Simulation summary

WVSe4 in P-6m2 by r²SCAN => calculated least direct gap 0.17 eV
KCrF3 in I4/mcm by r2SCAN+U => largest atomic moment 3.10 μB, magnetisation 0.00 T, lead of parallel spins over the best other order -4 meV per magnetic atom; vs lab value: KCrF3 (monoclinic perovskite (I112/m), C2/m): ordered moment 3.34 μB (for Cr, 10 K, neutron powder diffraction)
MgSnAsP in Cc by r2SCAN+rVV10 => volume 26.0 Å³/atom
In2Li3 in R-3m, (01-12) facet by r²SCAN => adsorption energy of whole H2 in r2SCAN -0.08 eV
ReVO4 in C2/m by r²SCAN => shear modulus 126 GPa, Young's modulus 325 GPa
LiNi4O5 in I4/m by r²SCAN => shear modulus 97 GPa, Young's modulus 248 GPa
Cu2YSb2 in Cmcm, (170) facet by r²SCAN => surface energy 0.81 J/m2
phosphoryl nitride (PON) in I2_12_12_1, (100) facet by r²SCAN => ionization energy 8.72 eV
K3TbP2O8 in P2_1/m by r²SCAN => volume 13.9 Å³/atom; vs lab value: volume 14.01 Å³/atom (293 K, diffraction)
magnesium orthostannate (Mg2SnO4) in Imma, (010) facet by r2SCAN+rVV10 => semilocal electron affinity 3.82 eV, semilocal ionisation energy 6.04 eV
NiGdO2 in P2_1/m by r²SCAN (remark: the magnetic order is undecided) => net moment 1.50 μB/atom
C-type thulium pyrosilicate by r²SCAN (remark: 4f levels left out) => calculated band gap 5.49 eV
barium magnesium tetrafluoride (BaMgF4) in Cmc2_1 by HSE06 => net moment 0.00 μB/atom
Ga2GeTe in I-42d by the study of doping limits (r2SCAN+rVV10, against HSE06's band edges) => n-type doping limit below the conduction-band bottom 0.40 eV, p-type doping limit above the valence-band top -0.17 eV, lower doping limit -0.17 eV
tellurium(IV) fluoride (TeF4) in P2_12_12_1 by r2SCAN+rVV10 => bulk modulus 20 GPa
U3Co2Si7 in Cmmm by r²SCAN => net moment 0.00 μB/atom
sulvanite-type copper tantalum selenide by r2SCANh => net moment 0.00 μB/atom
ordered CdGeAs1.5P0.5 in C2 by r²SCAN => density 5.30 g/cm³, energy above competing phases 2 meV/atom, cohesive energy 2.89 eV/atom
ScNb3O9 in C2/c by HSE06 => calculated band gap 5.20 eV
Sr3Pb2MgO8 in Pm, neutral Pb vacancy, Pb-rich by r²SCAN => defect formation energy 6.46 eV
Ag4Mn3O8 in R32, (10-11) surface by r2SCAN+U (remark: may be polar) => surface energy 0.92 J/m2
InGa7Sb8 in F-43m by HSE06+D3 => energy of formation -0.17 eV/atom
SnCd7Mg8O16 in P-1 by r2SCANh => net moment 0.00 μB/atom
La2B4O9 in P-1 by HSE06 => calculated band gap 6.90 eV
Fe2CoB2 in Cmmm by r²SCAN => volume 8.9 Å³/atom
Al3PtLu3Ge2 in P-62m by r²SCAN => elongation of the equilibrium shape 1.3, flatness of the equilibrium shape 1, share of the equilibrium shape on its main form of face 51 %, mean surface energy of the equilibrium shape 1.23 J/m², formation energy of a 5 nm particle -0.759 eV per atom, sphericity of the equilibrium shape 0.94
Zn2Ti4O in C2/m, (31-1) facet by r²SCAN => work function 3.92 eV
SnHf3O8 in P1 by HSEsol => net moment 0.00 μB/atom
W18RhZn17N36 in C2/m by r2SCANh (remark: the magnetic order is undecided) => net moment 0.01 μB/atom
PdGd in Pm-3m by r²SCAN => volume 21.9 Å³/atom; vs lab value: PdGd (Cmcm): volume 22.41 Å³/atom (diffraction)
Al2InPd5 in I4/mmm by r²SCAN => mean energy of a set of vacancies 0.78 eV
In2Mg3O6 in Pmc2_1 by r²SCAN => net moment 0.00 μB/atom